DFT results

IrO2 in P42/mnm, +2% uniaxial strain along [100] | OFR2 | volume 10.7 Å³ per atom [experiment: unstrained IrO2 (P42/mnm): volume 10.68 Å³/atom (diffraction)]
Cd4SSe2Te in P-4m2, #115 | PBEsol+D3(BJ)-ATM | volume 27.8 Å³ per atom
C54 NbSi2 | MACE-MPA-0 (machine-learned potential) | volume 14.8 Å³ per atom [experiment: NbSi2 (P6222): volume 14.60 Å³/atom (diffraction)]
Al4PSb3 in R3m | HSE06 | volume 27.0 Å³ per atom
ZrGe2S5Te in Cm, #8 | vdW-DF3-opt1 | volume 22.6 Å³ per atom
NbV2Si6 in C222 | HSE06 | volume 13.1 Å³ per atom
ZnCuAuPt in Pmmm, #47 | SevenNet-l3i5 (machine-learned potential) | volume 14.8 Å³ per atom
In3Pd2 in P-3m1, #164, +1.2% [0001] uniaxial strain | HSE06 | volume 20.1 Å³ per atom
TaRbF6 in Fm-3m, #225, +1% [111] uniaxial strain | PET-MAD-S 1.6+D3(BJ) (machine-learned potential) | volume 25.9 Å³ per atom
InRhHf4 in P4/mmm, #123 | PET-MAD-S 1.6 (machine-learned potential) | volume 20.4 Å³ per atom
Pb2Ge3S2Se3 in R3m, #160, at a pressure of 0.5 GPa | HSE06 | volume 24.2 Å³ per atom
Ag2NiRu in Fm-3m, #225 | PBEsol | volume 14.6 Å³ per atom